Al2Se3 (R3), +2.25% biaxial strain in the (0001) plane; PBE0@PBE; calculated smallest direct gap: 2.538 eV [expt.: unstrained Al2Se3 (defect wurtzite, P63mc): band gap = 3.1 eV (300 K)]
CaCd2P2 (P-3m1), -1% biaxial strain in the (0001) plane; GLLB-SC; calculated smallest direct gap: 1.959 eV [expt.: unstrained CaCd2P2 (P-3m1): band gap = 1.58 eV (powder, photoluminescence)]
PbAl<sub>2</sub>ZrO<sub>6</sub> (R32); DFT (r2SCAN); calculated smallest direct gap: 3.073 eV
SiCO<sub>4</sub> (P2), -3.6% biaxial strain in the (010) plane; RPBE; calculated smallest direct gap: 6.888 eV
hexagonal Na<sub>3</sub>Sb (P6<sub>3</sub>/mmc), +1.5% biaxial strain in the (0001) plane; WC; calculated smallest direct gap: 0.403 eV [expt.: Na3Sb (hexagonal, P63/mmc): band gap = 1.1 eV (n-type photocathode)]
GaAl4P5 (Imm2), at 1.5 GPa; HSE06@PBE; calculated smallest direct gap: 2.310 eV
ZrPtS<sub>4</sub> (P2/m), -0.75% biaxial strain in the (100) plane; HSE06@PBE; calculated smallest direct gap: 1.730 eV
Hf<sub>3</sub>Si<sub>3</sub>N<sub>8</sub> (Imm2), at 8 GPa; DFT (LDA); calculated smallest direct gap: 2.076 eV
MgCl<sub>2</sub>, 2D sheet; DFT (r2SCAN); calculated smallest direct gap: 7.047 eV
NaO4I (I41/a), +2.4% uniaxial strain along [110]; DFT (LDA); calculated smallest direct gap: 1.774 eV
ZnGeN<sub>2</sub> (R-3m), +1% biaxial strain in the (10-10) plane; HSE06@PBE; calculated smallest direct gap: 1.884 eV [expt.: unstrained ZnGeN2 (Pna21): band gap = 3.4 eV (photoluminescence)]
ScBiO<sub>2</sub>Te (I4mm); DFT (PBE); calculated smallest direct gap: 1.675 eV
MgBe<sub>2</sub>P<sub>2</sub> (P-3m1), -2.4% uniaxial strain along [11-20], other dimensions held; DFT (r2SCAN); calculated smallest direct gap: 2.881 eV
CsBrF<sub>6</sub> (R-3), -2.25% uniaxial strain along [0001]; DFT (PBEsol); calculated smallest direct gap: 4.090 eV
Ge3SSeTe (P3m1, No. 156); HSE06@PBE; calculated smallest direct gap: 0.397 eV
ordered W<sub>0.5</sub>Mo<sub>0.5</sub>Se<sub>0.5</sub>Te<sub>1.5</sub> (P3m1), +0.5% biaxial strain in the (0001) plane; rSCAN; calculated smallest direct gap: 0.670 eV
pyrochlore Bi2Sn2O7 (Fd-3m); LAK; calculated smallest direct gap: 3.662 eV
Cd<sub>6</sub>Se<sub>5</sub>Te (Cm), +2.25% biaxial strain in the (010) plane; GLLB-SC; calculated smallest direct gap: 0.711 eV
cubic BaTiO<sub>3</sub> (Pm-3m), started as Pm-3m; PBE+U; calculated smallest direct gap: 2.247 eV [expt.: band gap = 3.41 eV (thermal gap from high-temperature equilibrium conductivity (above 600 C), conductivity minimum vs PO2)]
BaMgSTe (R3m); GLLB-SC; calculated smallest direct gap: 3.666 eV
MgPbS<sub>2</sub> (Pmmn); vdW-DF-cx; calculated smallest direct gap: 1.510 eV
ordered AlTe<sub>0.25</sub>Se<sub>0.25</sub>S<sub>0.5</sub> (P3m1); HSE06@PBE; calculated smallest direct gap: 1.962 eV
Li2TaNbO6 (R3), -1.2% biaxial strain in the (0001) plane; GLLB-SC; calculated smallest direct gap: 6.122 eV
InGa3Al2As6 (C2), +5.4% shear strain between [001] and [010]; HSE06@PBE; calculated smallest direct gap: 0.923 eV
InGaO<sub>3</sub> (R32), +1.5% shear strain between [0001] and [1-100]; DFT (LDA); calculated smallest direct gap: 1.478 eV [expt.: unstrained InGaO3 (β-Ga2O3 type, C2/m): band gap = 3.3 eV (approximate)]
cubic CdF<sub>2</sub>, on the lattice of CaF2; r²SCAN+D3(BJ); calculated smallest direct gap: 4.204 eV [expt.: unstrained CdF2 (Fm-3m): smallest direct gap = 8.7 eV]
CSi<sub>2</sub>O<sub>6</sub> (C2); GW (G₀W₀@PBEsol); calculated smallest direct gap: 9.024 eV
Ga3AlN4 (Cm), Cm order with 29% unlike pairs; revPBE+D3(BJ); calculated smallest direct gap: 2.139 eV [expt.: Ga3AlN4 (alloy, P63mc): band gap = 3.95 eV (film, 106 nm, 300 K, spectroscopic ellipsometry)]
Pb<sub>3</sub>SeO<sub>6</sub> (P2<sub>1</sub>/m), on the lattice of Pb3SO6; PBE0@PBE; calculated smallest direct gap: 4.200 eV
Bi<sub>2</sub>TeI (R-3m), -3.6% biaxial strain in the (0001) plane; HSE06+D3(BJ); calculated smallest direct gap: 0.286 eV
ZnO (P6<sub>3</sub>/mmc); GW (G₀W₀@PBE); calculated smallest direct gap: 1.890 eV [expt.: ZnO (P63mc): band gap = 3.3 eV (298 K)]
MgAl<sub>2</sub>SnO<sub>6</sub> (R32); HSEsol; calculated smallest direct gap: 3.220 eV